crystal	symmetry	case	functional	remark	result	experiment
Ta4CoBe	P4/mcc	(211) surface, no spin	r2SCAN	-	surface energy σ 2.80 J/m2	-
NbGe	P213	-	r2SCAN	-	fluorine adsorption energy calculated with the r²SCAN functional -1.752 eV	-
Ca3Ti2O7	Cmc21	(100) surface	r2SCAN	on (100), nearest to Ca and O	r²SCAN barrier height ΔE‡ for dissociating adsorbed H2 0.19 eV; energy barrier for dissociating gaseous H2 on the surface (r²SCAN) 0.079 eV; H2 dissociation TS energy (r2SCAN) 0.08 eV	-
PtSi64	R-3m	silver interstitial (Ag_i)	a hydrogen-like model (on r2SCAN's band mass)	a hydrogen-like estimate	position of the defect's donor level below E_CBM 0.03 eV; deepest defect transition level, from the nearer of the VBM and CBM 0.03 eV	-
Rh2BaB2	I4/mmm	-	r2SCANh	-	V/N 17.4 Å³/atom	volume = 17.24 Å³/atom (diffraction)
Hf4BC3	Pm-3m	-	r2SCAN	-	formation enthalpy -0.93 eV atom⁻¹	-
CdPt8	I4/mmm	(211) surface plane	r2SCAN	-	work function 5.01 eV	-
NaEuHg6	P-6m2	-	r2SCAN	-	elongation of the crystal's equilibrium form 1.13; flatness of the equilibrium crystal habit 1; Wulff area ratio A_{hkl}/A_total for the dominant form 43 %; weighted surface energy of the Wulff shape 0.454 J/m2; 5 nm particle formation energy -0.255 eV atom⁻¹; equilibrium crystal shape (ECS) sphericity Ψ 0.95	-